First-principles data

When orthorhombic Cd<sub>3</sub>F<sub>2</sub>Br<sub>2</sub>Cl<sub>2</sub> in Fmmm (uniaxial strain ε = -1% along [001]) is calculated with PBE, the calculated lowest direct band-gap energy E<sub>dir</sub> is 2.133 eV. We ran HSE06 on trigonal ScYO<sub>3</sub> in P3m1 and found that its calculated lowest direct band-gap energy E<sub>dir</sub> is 5.592 eV. When orthorhombic ordered Mg<sub>0.75</sub>Zn<sub>0.25</sub>O in Cmmm ((001) biaxial strain, ε = -2%) is calculated with WC, the calculated lowest direct band-gap energy E<sub>dir</sub> is 3.555 eV. We ran PBEsol on rhombohedral Zn<sub>2</sub>HfGeO<sub>6</sub> in R3 (in the Zn<sub>2</sub>HfSnO<sub>6</sub> lattice) and found that its calculated lowest direct band-gap energy E<sub>dir</sub> is 2.607 eV. We ran LDA (VWN) on cubic lead zirconate in Pm-3m and found that its calculated lowest direct band-gap energy E<sub>dir</sub> is 2.343 eV. We ran HSE06 on tetragonal SrTi<sub>2</sub>PbO<sub>6</sub> in P4/mmm (under an applied pressure of 2 GPa) and found that its calculated lowest direct band-gap energy E<sub>dir</sub> is 3.385 eV. We ran SCAN on 4H-silicon carbide in P6<sub>3</sub>mc and found that its calculated lowest direct band-gap energy E<sub>dir</sub> is 3.765 eV. Experimentally, SiC (cubic, F-43m) has a smallest direct gap of 6.0 eV (300 K). We ran HSE06@PBE on WMo3Te8 in Pmm2 (-1.6% biaxial strain in the (010) plane) and found that its calculated lowest direct band-gap energy E<sub>dir</sub> is 1.217 eV. We ran HSE06@PBE on CdHgSTe in P2 (+3% biaxial strain in the (100) plane) and found that its calculated lowest direct band-gap energy E<sub>dir</sub> is 0.880 eV. We ran PBEsol on LaLuO3 in P3m1 and found that its calculated lowest direct band-gap energy E<sub>dir</sub> is 4.335 eV. Experimentally, LaLuO3 (perovskite, Pnma) has an optical gap of 5.6 eV. We ran GFN1-xTB (tight binding) on W2S3Se in P3m1 (at 4.5 GPa) and found that its calculated lowest direct band-gap energy E<sub>dir</sub> is 1.937 eV. When trigonal Al<sub>3</sub>PAs<sub>2</sub> in P3m1 (under an applied pressure of 1 GPa) is calculated with GW (G₀W₀@LDA), the calculated lowest direct band-gap energy E<sub>dir</sub> is 2.655 eV. When trigonal ordered Mo<sub>0.5</sub>W<sub>0.5</sub>Se<sub>2</sub> in P-3m1 is calculated with rSCAN, the calculated lowest direct band-gap energy E<sub>dir</sub> is 1.379 eV. Measurements on Mo0.5W0.5Se2 (alloy, P63/mmc) find a smallest direct gap of 1.6 eV (80 K, reflectance). We ran HSE06 on hexagonal LaBr3 in P63/m (+2.4% biaxial strain in the (0001) plane, other dimensions held) and found that its calculated lowest direct band-gap energy E<sub>dir</sub> is 4.565 eV. As measured, unstrained LaBr3 (P63/m) has an optical gap of 5.4 eV (10 K, synchrotron luminescence excitation spectra). When stishovite (SiO2) in P42/mnm is calculated with HSE06@PBE, the calculated lowest direct band-gap energy E<sub>dir</sub> is 7.152 eV. In experiments on SiO2 (P42/mnm), the optical gap is 8.75 eV (single crystal, 290 K, optical absorption threshold). We ran GW (G₀W₀@PBE) on vacancy-ordered double perovskite cesium hexachloropalladate(IV) in Fm-3m and found that its calculated lowest direct band-gap energy E<sub>dir</sub> is 3.913 eV. We ran HSE06 on CsLuS2O8 in C2/m and found that its calculated lowest direct band-gap energy E<sub>dir</sub> is 7.351 eV. When trigonal GaAl<sub>5</sub>P<sub>3</sub>As<sub>3</sub> in P3m1 (+2% (0001) biaxial strain, out-of-plane dimension fixed) is calculated with PBEsol+D3(BJ), the calculated lowest direct band-gap energy E<sub>dir</sub> is 1.367 eV. When cubic titanium dioxide in Fd-3m (-2.25% (110) biaxial strain, out-of-plane dimension fixed) is calculated with PBE0, the calculated lowest direct band-gap energy E<sub>dir</sub> is 5.894 eV. In experiments on unstrained TiO2 (anatase, I41/amd), the smallest direct gap is 3.98 eV (experiment quoted from earlier work). When InGaAlN3 in Cm is calculated with r²SCAN, the calculated lowest direct band-gap energy E<sub>dir</sub> is 1.681 eV. When In3PAsSb in Imm2 is calculated with HSE06, the calculated lowest direct band-gap energy E<sub>dir</sub> is 0.499 eV. When cubic ordered RbTa<sub>0.5</sub>Nb<sub>0.5</sub>O<sub>3</sub> in Fm-3m (in the K<sub>2</sub>TaNbO<sub>6</sub> lattice) is calculated with GW (G₀W₀@PBE), the calculated lowest direct band-gap energy E<sub>dir</sub> is 2.587 eV. When K4CdAs2 in R-3m is calculated with PBEsol, the calculated lowest direct band-gap energy E<sub>dir</sub> is 0.738 eV. We ran HSE06 on trigonal TiSiC<sub>2</sub> in P3m1 and found that its calculated lowest direct band-gap energy E<sub>dir</sub> is 2.229 eV.